Simulation summary

Al2B5N7 (Cm), neutral vacant B site (VB) (site 2 of 3), relative to the pure elements, supercell of 42 atoms
functional: r2SCAN+rVV10
remark: doubtful: it includes the strain energy of another functional's geometry
formation energy: 8.33 eV

Al5AsSb4 (I-4), neutral Al vacancy (next to 4 Sb), 40-atom cell
functional: MGGAC
remark: doubtful: the moment doesn't fit the electron count, so bands are partly filled on this k-mesh
net spin magnetisation per cell: 0.745 Bohr magnetons
largest atomic spin magnetic moment: 0.076 Bohr magnetons

MgSn2Sb2 (Cmc2_1)
functional: r2SCAN
atomic volume: 29.3 Å³ per atom

Ca2CuGe2 (C2/m)
functional: r2SCAN
remark: without LO-TO splitting
highest phonon wavenumber at q = 0 (without LO–TO splitting): 236 cm^-1

Mg3BN3 (P4/mmm), (110) slab, film thickness 8.7 Å
functional: mTASK
ionization energy: 3.27 eV

ordered Ga0.5Al0.5BAs2 (Amm2), In substituting for Al (InAl), 1-in-4 replacement
functional: PBEsol
ΔE_sub: 1.01 eV

BaMnWO6 (P312), neutral Ba self-interstitial (Ba_i), 27 atoms/cell
functional: DD-RSH-CAM
calculated width of the largest electronic gap close to E_F: 4.272 eV
calculated energy gap between occupied and unoccupied states: 4.272 eV
net spin magnetisation per cell: 11 Bohr magnetons
largest atomic spin magnetic moment: 4.633 Bohr magnetons

TaNb2Al (P4/mmm), Mo substituting for Ta (MoTa), 1-in-8 replacement
functional: PET-OMat-S (machine-learned potential)
ΔE_sub: 0.01 eV

CaMg4Au2 (P4_2/mnm), neutral Mg on the Au site (MgAu), relative to the pure elements, supercell of 28 atoms
functional: PBEsol
formation energy: 2.08 eV

Ba2AuCuAs2 (P-6m2), (11-20) slab, film thickness 8.8 Å
functional: r2SCAN
ionization energy: 3.33 eV

SrLaGe4 (I-4m2)
functional: PBEsol
lattice parameter a: 4.477 angstrom
lattice constant c: 14.37 angstrom
density: 5.964 g/cc
mean nearest-neighbour distance: 2.718 angstrom
smallest interatomic separation: 2.409 angstrom

FePtNi, slab model of the (100) surface, with a thickness of about 8 Å, orientation given in the ordered crystal's own axes
functional: PBEsol
total magnetic moment per atom: 1.33 μB per atom

PtPd2Ni5 (Pmm2), neutral Ni vacancy (site 4 of 5), 32-atom cell, from the pure elements
functional: PBEsol
formation energy: 1.21 eV

ordered MoS0.5Se0.5Te (C2/m)
functional: PET-MAD-S 1.6+D3(BJ) (machine-learned potential)
polycrystalline shear modulus in the Voigt-Reuss-Hill approximation: 28.23 GPa
Young's modulus (Voigt–Reuss–Hill average): 68.20 GPa
VRH Poisson's ratio: 0.208

beta-Li3TaO4, Ge substituting for Ta (GeTa), 1-in-4 replacement
functional: HSE06
calculated width of the largest electronic gap close to E_F: 3.540 eV
calculated energy gap between occupied and unoccupied states: 2.095 eV
net spin magnetisation per cell: 1 Bohr magnetons
largest atomic spin magnetic moment: 0.480 Bohr magnetons
measured: undoped Li3TaO4 (C2/c): smallest direct gap 4.85 eV (diffuse reflectance)

Pd5S2 (P-1), neutral vacant S site (VS), sulfur-rich, 28 atoms/cell
functional: MACE-MPA-0 (machine-learned potential)
formation energy: 1.36 eV